compound, space group, system, theory, remark, result, measured
quartz (O2Si), P3_221, +2.4% axial strain in the [0001] direction, DFT-PBEsol, -, energy difference ΔE with respect to the unstrained lattice 1.664 meV per atom; longitudinal stress in uniaxial tension (+) or compression (−) 2.037 GPa, -
h-BN, -, +1.5% biaxial strain parallel to (0001), r²SCAN+rVV10, -, average volume per atom 9 Å³ per atom, unstrained BN (P63/mmc): volume 9.04 Å³/atom (diffraction)
As2In2ScTa, F222, +0.75% biaxial strain parallel to (001), DFT-PBEsol, -, DOS near EF (about ±0.2 eV) 0.477 states/eV per atom; energy difference ΔE with respect to the unstrained lattice 1.207 meV per atom; mean biaxial stress (tension positive) 1.492 GPa, -
HfO6Pb2Ti, P4/mmm, -, DFT-PBE, doubtful: it includes the strain energy of another functional's geometry, heat of formation -2.4 eV/atom, -
tetragonal O2Zr, -, +0.5% axial strain in the [110] direction, rigid-ion Morse (force field), doubtful, lowest ω_opt(Γ) (< 0 if imaginary) 207.8 cm-1, -
Co10IrNi, P3m1, -, DFT (LDA), -, net spin moment 1.4 μ_B/atom, -
AlN2P, Pmma, -, rev-vdW-DF2, -, average volume per atom 12 Å³ per atom, -
GaAl2N3, P63mc, -, DFT-PBE, -, effective mass of electrons 0.25 m₀, -
C2MoTa, P4/mmm, -, MACE-MPA-0 (machine-learned potential), -, elastic constant C44 147.8 GPa, -
tetragonal O3PbTi, P4mm, -, GW (G₀W₀@PBE), -, computed smallest direct gap 4.427 eV, -
GaInSb2, P3m1, -, PET-OMAD-S (machine-learned potential), -, elastic constant C44 18.65 GPa; Hill-averaged Poisson ratio 0.291; estimated Vickers hardness (empirical correlation) 3.196 GPa; longitudinal wave velocity of the polycrystalline aggregate 3.573 km s⁻¹; polycrystalline shear wave velocity 1.938 km s⁻¹; Debye temperature from elastic constants 203.8 K, -
Al3N2Sb, P3m1, -, DFT (r2SCAN), doubtful: it includes the strain energy of another functional's geometry, heat of formation -0.9 eV/atom, -
SbScSe2Te, R3m, +1.6% biaxial strain parallel to (0001), PBE+D3(BJ), -, energy difference ΔE with respect to the unstrained lattice 3.557 meV per atom; mean biaxial stress (tension positive) 1.405 GPa, -
BrCl2La, Pm, -, PBEsol0, -, computed Eg 5.9 eV, -
Al5C3N, P6_3/mmc, +2% axial strain in the [0001] direction, DFT-PBEsol, -, mean transverse strain ε_trans -0.323 %, -
Al3As3PSb, Pm, -, DFT-PBEsol, without LO-TO splitting, highest optical phonon frequency at Γ 395 cm-1, -
BiHf2KO6, Amm2, -, mBJ, -, computed Eg 4.8 eV, -
O3W, P4/nmm, +0.75% axial strain in the [001] direction, PET-OMat-S (machine-learned potential), without LO-TO splitting, highest optical phonon frequency at Γ 989 cm-1, -
WS3, P4/ncc, -, revTPSS, -, average volume per atom 26 Å³ per atom, -
Ru6Ta5Ti, P2/m, at 3 GPa, PET-OMAD-S (machine-learned potential), -, average volume per atom 15 Å³ per atom, -
KLaSTe, R3m, -, DFT-PBE, -, orientationally averaged effective hole mass (harmonic average) 0.639 m₀; G_VRH 18.31 GPa; Young's modulus E in the Hill approximation 45.72 GPa; elastic constant C11 62.90 GPa; elastic constant C12 19.46 GPa, -
SnIn2S2Te2, I-4m2, -, DFT-PBE, -, average volume per atom 28 Å³ per atom, -
Ca5OSe4, I4/mmm, at 8 GPa, PET-OMat-S+D3(BJ) (machine-learned potential), -, average volume per atom 21 Å³ per atom, -
Se8Ta3, R-3, -, MACE-MPA-0 (machine-learned potential), -, lowest ω_opt(Γ) (< 0 if imaginary) -58.82 cm-1, -